DFT results

According to AM05, NaH3Se2O6 in P21/c has a calculated minimum direct band gap of 4.57 eV. Measurements on NaH3Se2O6 (P21/c) find an optical gap of 4.95 eV (α, single crystal, 293 K, optical absorption edge). At the LAK level, PtCu3 in Pm-3m shows a mean atomic volume of 13.3 A^3/atom. At the BEEF-vdW level, Cs₂W₃O₉(TeO₃) in #173 shows an orientation-averaged shear modulus G of 23.5 GPa, a polycrystalline elastic modulus E of 59.8 GPa, an effective isotropic Poisson ratio of 0.269, a C11 of 122 GPa, a C12 of 52.6 GPa and a C13 of 22.1 GPa. At the revPBE level, lorándite TlAsS₂ (remark: it relaxed far from the starting structure) shows a mean atomic volume of 36.6 A^3/atom. As measured, TlAsS2 (P21/c) has a volume of 25.65 Å³/atom (diffraction). At the RPBE level, Pb5S2I6 in C2/m (remark: it relaxed far from the starting structure) shows a calculated minimum direct band gap of 2.11 eV. When Pb5S2I6 (C2/m) is measured, the band gap is 1.73 eV (diffuse reflectance). At the HSE level, delafossite CuAlO2 in R-3m (on the r2SCAN structure) (remark: on the structure from r²SCAN) shows an ion-clamped dielectric constant of 4.58. Experimentally, it has an electronic permittivity of 5.1 (single crystal, in the basal plane, fit to refractive-index dispersion from interference fringes). At the RPBE level, gamma-copper(I) bromide in #216 shows a unit-cell parameter a of 5.841 Å. When CuBr (F-43m) is measured, a = 5.69 Å (γ, cubic). According to RPBE, Reuss's bound, as under hydrostatic pressure, tephroite (manganese orthosilicate) has a bulk modulus B of 37 GPa. Experiment gives it a bulk modulus of 128.8 GPa (ultrasonic resonance). According to GGA-PBEsol, Ba₂In₂Se₅ in #61 has a ΔEf of -1.26 eV per atom. At the GGA-PBE level, 2H-gallium(II) sulfide shows a mean atomic volume of 25.4 A^3/atom. As measured, it has a volume of 21.57 Å³/atom (diffraction). At the PBE0 level, siderite (iron carbonate) shows a mean atomic volume of 9.8 A^3/atom. Measurements on it find a volume of 9.75 Å³/atom (diffraction). At the revPBE+D3 level, spinel cobalt chromite in #227 (remark: D3 may have made this false) shows a mean atomic volume of 10.2 A^3/atom. Experiment gives it a volume of 10.34 Å³/atom (diffraction). At the DFT-LDA level, rutile nickel fluoride shows a site-resolved spin magnetic moment of Ni of 1.48 Bohr magnetons. Experimentally, it has an ordered moment of 2 μB (rutile, for Ni). According to r2SCAN with independent particles and r2SCAN's gap, chalcopyrite cadmium silicon arsenide (geometry optimized with r2SCAN) (remark: at long wavelengths) has a refraction index of 3.40 and a birefringence of 0.0157. According to AFQMC, InNbO4 in P2/c (on the r2SCAN structure) (remark: in a supercell of 12 atoms, carried to the infinite crystal by the RPA) has a mean atomic volume of 11.9 A^3/atom. Measurements on it find a volume of 11.96 Å³/atom (diffraction). According to OFR2, wurtzite GaN in P63mc has a C33 of 379 GPa, a C44 of 90.5 GPa and a C66 of 107 GPa. Experiment gives it a C33 of 398 GPa (wurtzite, single crystal, bulk), a C44 of 101 GPa (wurtzite) and a C66 of 122 GPa (wurtzite, Brillouin scattering).